Q: What does r²SCAN+SOC give for Ti4AuSiC2 (P-6m2)?
A: The volume is 13.3 Å3/atom.

Task: estimate the DFT-LDA result for the Mg-Lu-Pd-Ag compound MgLuPdAg (F-43m).
Answer: enthalpy of formation -0.55 eV atom⁻¹

Q: What does HSE06 hybrid DFT give for Sc2Te (I4/mmm) (+3% biaxial strain in the (001) plane)?
A: The theoretical energy gap is 0.00 eV.

Task: estimate the mBJ result for LaYO3 (P-3m1) (at 5 GPa).
Answer: theoretical energy gap 5.05 eV

Task: estimate the HSE06 hybrid DFT result for the magnesium silver indium telluride MgAgInTe3 (Cm).
Answer: ⟨d⟩ from the In site to its 4 NNs 2.817 Å

Task: estimate the LDA+U result for the strontium lithium oxide SrLi2O2 (I4_1/amd).
Answer: lowest Γ-point phonon frequency excluding acoustic modes (imaginary reported as negative) -119.8 1/cm, mean high-frequency relative permittivity 3.510, mean long-wavelength refractive index 1.873 and birefringence Δn (ne − no) -0.049

Experimentally, Ir (Fm-3m) has a product of resistivity and mean free path of 3.8 10⁻¹⁶ Ω m² (film, 295 K, by Fuchs' model, Fuchs-Sondheimer fit of resistivity against thickness).
Q: What does r²SCAN+D3(BJ) give for fcc Ir (Fm-3m) (-0.8% biaxial strain in the (111) plane)?
A: The N(E) within ~0.2 eV of EF is 0.857 states/eV per atom, the average electron speed at the Fermi level is 8.312 10⁵ m/s, the direction-averaged ωp is 11.04 eV, the in-plane Drude plasma frequency is 11.03 eV, the Drude ħω_p (c-axis component) is 11.05 eV and the directionally averaged resistivity–mean free path product is 3.680 10⁻¹⁶ Ω m².

Task: estimate the DFT (PBEsol) result for magnesium peroxide (Cmcm).
Answer: volume 10.2 Å3/atom